{"compound": "AgMnMoO4 (silver manganese molybdenum oxide)", "space_group": "Imma", "method": "PBE+U", "lattice constant a [Å]": 6.362, "lattice constant b [Å]": 6.694, "lattice constant c [Å]": 8.964}
{"compound": "Ga2AlPAs2", "space_group": "I-4m2", "method": "PBE+D4", "hole mass (harmonic mean over directions) [m_e]": 0.173, "elastic constant C11 [GPa]": 144.7, "elastic constant C12 [GPa]": 26.81, "elastic constant C13 [GPa]": 54.18, "elastic constant C33 [GPa]": 112.8}
{"compound": "TaWS2Se2", "space_group": "P-6m2", "method": "PBE+D3(BJ)", "density of states within about 0.2 eV of the Fermi level [states/eV per atom]": 0.453}
{"compound": "NiCo2AgAl2 intermetallic", "space_group": "P-4m2", "system": "on the lattice of NiCo2CuAl2", "method": "GGA-PBEsol", "density of states within about 0.4 eV of the Fermi level [states/eV per atom]": 1.129, "spin polarisation near the Fermi level [%]": -62.06, "largest spin moment on one atom [μB]": 1.582}
{"compound": "CuPt-ordered In0.5Ga0.5As", "space_group": "R3m", "system": "+1.6% biaxial strain in the (0001) plane", "method": "GGA-PBE", "remark": "without LO-TO splitting", "highest zone-center phonon frequency [cm-1]": 229}
{"compound": "LiGaMo2O8 (lithium gallium molybdenum oxide)", "space_group": "P-1", "system": "-2.4% biaxial strain in the (010) plane", "method": "r²SCAN", "lowest optical phonon at the zone centre (negative if imaginary) [cm⁻¹]": 77.03, "mean electronic relative permittivity": 3.662, "long-wavelength refractive index (mean over directions)": 1.914}
{"compound": "TaRuN2", "space_group": "P3m1", "method": "GGA-PBEsol", "density of states within about 0.2 eV of the Fermi level [states/eV per atom]": 0.368, "mean Fermi velocity [10⁵ m/s]": 5.480}
{"compound": "GdScO3 (gadolinium scandium oxide)", "space_group": "Pnma", "method": "HSEsol", "largest spin moment on one atom [μB]": 6.857}
{"compound": "ordered Cd0.75Zn0.25Te", "space_group": "P3m1", "method": "Stillinger-Weber (force field)", "volume [Å³/atom]": 32.4}
{"compound": "CoNiAl2 intermetallic", "space_group": "P21", "system": "at 3 GPa", "method": "DFT-LDA", "density of states within about 0.2 eV of the Fermi level [states/eV per atom]": 0.756}
{"compound": "SrAl2SnO6 (strontium aluminum tin oxide)", "space_group": "I-42m", "method": "AM05", "calculated band gap [eV]": 0.93}
{"compound": "3C-SiC", "space_group": "F-43m", "system": "+1.5% uniaxial strain along [110]", "method": "GGA-PBE", "remark": "without LO-TO splitting", "highest zone-center phonon frequency [cm-1]": 775, "lab value": "unstrained SiC (3C (zinc blende), F-43m): highest zone-centre phonon = 797.5 cm⁻¹ (292 K, FTIR reflectance)"}